Calculations on orthorhombic Cu2Ag6In (space group #71) with r²SCAN+rVV10 yield an average volume per atom of 16.2 Å³ per atom.
Calculations on tetragonal Lu5Se4P (space group #139) with SevenNet-l3i5 (machine-learned potential) yield a ΔEf of -1.64 eV/atom.
With MACE-MPA-0 (machine-learned potential), we obtain for Au8Zn2Ga (space group C2/m) (remark: without LO-TO splitting) a highest-frequency Γ mode without LO–TO splitting of 160 cm-1.
Calculations on orthorhombic Ru5Ga3 (space group #65) with MACE-MPA-0 (machine-learned potential) yield a Hill-averaged shear modulus GH of 77.41 GPa, a VRH Young's modulus of 209.8 GPa, a Hill-averaged Poisson ratio of 0.355, an isotropic aggregate VP of 5.725 km s⁻¹, an isotropic aggregate VS of 2.713 km s⁻¹ and an elastic Debye temperature θD of 376.2 K.
With r²SCAN, we obtain for hexagonal ZrWN2 (space group #174) a near-Fermi-level density of states (DOS, window half-width ≈ 0.4 eV) of 0.160 states/eV per atom.
Calculations on monoclinic ordered SnS0.4Se0.2Te0.4 (space group #12) with HSE06 yield a calculated electronic band gap of 0.00 eV.
With HSE06, we obtain for orthorhombic Al5As3Se3 (space group #25) (at 0.5 GPa) a longest As bond length in the first coordination shell of 2.460 Å and a volume strain εV of -0.956 %.
With sX-LDA, we obtain for monoclinic ordered BeSiP1.5As0.5 (space group #5) a calculated electronic band gap of 1.32 eV.
Calculations on orthorhombic Ag2CdSiSe2Te2 (space group #42) with r²SCAN yield an average volume per atom of 28.6 Å³ per atom.
Calculations on MgSc2SiO6 (space group P-6m2) with M06-HF yield a calculated Eg (direct) of 9.939 eV.
Calculations on tetragonal SrPbSn2O6 (space group #121) with G0W0+BSE yield an index of refraction n at a wavelength of 589 nm accounting for electron-hole attraction of 2.188.
Calculations on B3 BeSe with PBEsol yield a bulk modulus B of 80 GPa. Experiment gives it a bulk modulus of 92.2 GPa (zinc blende (B3), powder, 300 K).